Computed values

* BaNiCu2 [#160]: r2SCAN shear modulus μ 23.4 GPa, elastic modulus 62.5 GPa, lateral contraction ratio ν 0.34, theoretical density 6.54 g cm⁻³, bulk modulus −V(∂P/∂V) 62.0 GPa, Ranganathan–Ostoja-Starzewski anisotropy index 4.9
* SrRu(BO3)2 [R-3]: r2SCAN shear modulus μ 46.2 GPa, elastic modulus 123 GPa, lateral contraction ratio ν 0.33, theoretical density 4.43 g cm⁻³, bulk modulus −V(∂P/∂V) 114 GPa, Ranganathan–Ostoja-Starzewski anisotropy index 2.4
* Ba2SrAs4 [#43]: r2SCAN+rVV10 shear modulus μ 19.8 GPa, elastic modulus 50.7 GPa, lateral contraction ratio ν 0.28, theoretical density 5.01 g cm⁻³, bulk modulus −V(∂P/∂V) 38.2 GPa, Ranganathan–Ostoja-Starzewski anisotropy index 0.18
* gallium(III) sulfide [#178]: r2SCAN shear modulus μ 25.2 GPa, elastic modulus 62.3 GPa, lateral contraction ratio ν 0.24, theoretical density 3.56 g cm⁻³, bulk modulus −V(∂P/∂V) 38.5 GPa, Ranganathan–Ostoja-Starzewski anisotropy index 0.11; vs experiment: Ga2S3 (Cc): bulk modulus = 49 GPa (powder, high-pressure X-ray diffraction data of Lai et al.); Ga2S3 (β): density = 3.63 g/cm³ (300 K)
* Cu2InS3 [#9]: r2SCAN shear modulus μ 25.1 GPa, elastic modulus 67.9 GPa, lateral contraction ratio ν 0.36, theoretical density 4.72 g cm⁻³, bulk modulus −V(∂P/∂V) 78.3 GPa, Ranganathan–Ostoja-Starzewski anisotropy index 1.2
* Bi2Pd2O7 [#227]: r2SCAN shear modulus μ 78.0 GPa, elastic modulus 205 GPa, lateral contraction ratio ν 0.32, theoretical density 8.81 g cm⁻³, bulk modulus −V(∂P/∂V) 186 GPa, Ranganathan–Ostoja-Starzewski anisotropy index 0.05
* defect chalcopyrite CdAl2Te4: r2SCAN+rVV10 shear modulus μ 18.1 GPa, elastic modulus 46.0 GPa, lateral contraction ratio ν 0.27, theoretical density 4.97 g cm⁻³, bulk modulus −V(∂P/∂V) 33.0 GPa, Ranganathan–Ostoja-Starzewski anisotropy index 1.0; vs experiment: density = 5.1 g/cm³ (defect chalcopyrite (uncertain))
* bismuth thiophosphate [#14]: r2SCAN+rVV10 shear modulus μ 9.9 GPa, elastic modulus 25.7 GPa, lateral contraction ratio ν 0.29, theoretical density 4.10 g cm⁻³, bulk modulus −V(∂P/∂V) 18.0 GPa, Ranganathan–Ostoja-Starzewski anisotropy index 4.2; vs experiment: BiPS4 (Ibca): density = 4.18 g/cm³ (single crystal, directly measured density)
* ScTiSnN [#186]: r2SCAN shear modulus μ 87.8 GPa, elastic modulus 216 GPa, lateral contraction ratio ν 0.23, theoretical density 6.03 g cm⁻³, bulk modulus −V(∂P/∂V) 134 GPa, Ranganathan–Ostoja-Starzewski anisotropy index 0.02
* SrSn5Se6 [#12]: r2SCAN+rVV10 shear modulus μ 22.6 GPa, elastic modulus 59.2 GPa, lateral contraction ratio ν 0.31, theoretical density 5.78 g cm⁻³, bulk modulus −V(∂P/∂V) 50.9 GPa, Ranganathan–Ostoja-Starzewski anisotropy index 6.7
* Ni4PdAlAs [#123]: r2SCAN shear modulus μ 87.4 GPa, elastic modulus 227 GPa, lateral contraction ratio ν 0.30, theoretical density 8.38 g cm⁻³, bulk modulus −V(∂P/∂V) 186 GPa, Ranganathan–Ostoja-Starzewski anisotropy index 0.23
* Ni9AlSi2 [#123]: r2SCAN shear modulus μ 116 GPa, elastic modulus 297 GPa, lateral contraction ratio ν 0.28, theoretical density 8.00 g cm⁻³, bulk modulus −V(∂P/∂V) 227 GPa, Ranganathan–Ostoja-Starzewski anisotropy index 0.41